Computed values

## Al₃PAs₂ (P3m1)
SevenNet-l3i5 (machine-learned potential) results
arithmetic mean of the Voigt and Reuss shear moduli: 33.32 GPa
Hill Young's modulus E_H: 86.49 GPa
elastic constant C11: 121.0 GPa
elastic constant C12: 53.89 GPa
elastic constant C13: 39.91 GPa
elastic constant C33: 132.8 GPa

## SnO₂ (P1)
r2SCAN meta-GGA results
average volume per atom: 27.4 Å^3/atom
expt.: SnO2 (P42/mnm): volume 11.91 Å³/atom (diffraction)

## Fe2CrCSn (P4/mmm), +3% uniaxial strain along [001], other dimensions held
PET-OMat-S (machine-learned potential) results
remark: without LO-TO splitting
ω_max(Γ): 577 cm-1

## MnSnTaS₆ (P3m1)
rVV10 results
calculated bandgap: 0.00 eV

## SrMg₂Ti₂O₇ (Imm2)
evGW0@PBEsol results
calculated bandgap: 4.72 eV

## InAl2NAs2 (Immm)
DFT (PBEsol) results
elastic Debye temperature θ_D: 388.9 K

## LiSc₂AuO₂Te₂ (P4̄m2)
DFT (PBEsol) results
lowest Γ-point phonon frequency excluding acoustic modes (imaginary reported as negative): 39.39 cm-1

## ordered LiMg₀.₅Hg₀.₅N (R3m)
r2SCAN meta-GGA results
ΔE_f: -0.26 eV atom⁻¹

## ordered Cs₀.₅K₁.₅AuSb (Pm), at the lattice parameters of CsK₃Au₂As₂
r2SCAN50 results
calculated minimum direct band gap: 3.469 eV

## CaZnMo₂O₈ (I4̄)
DFT (PBEsol) results
mean clamped-ion dielectric constant: 4.874
long-wavelength index of refraction (isotropic average): 2.208
optical anisotropy Δn (n_e − n_o): -0.012

## LaPdMnGe₂ (I4̄m2), (110) plane strained biaxially by -1%
AM05+SOC results
magnetic moment: 0.76 Bohr magnetons per atom

## MoN₂ (Fd3̄m)
PET-OMAD-S (machine-learned potential) results
average volume per atom: 25.5 Å^3/atom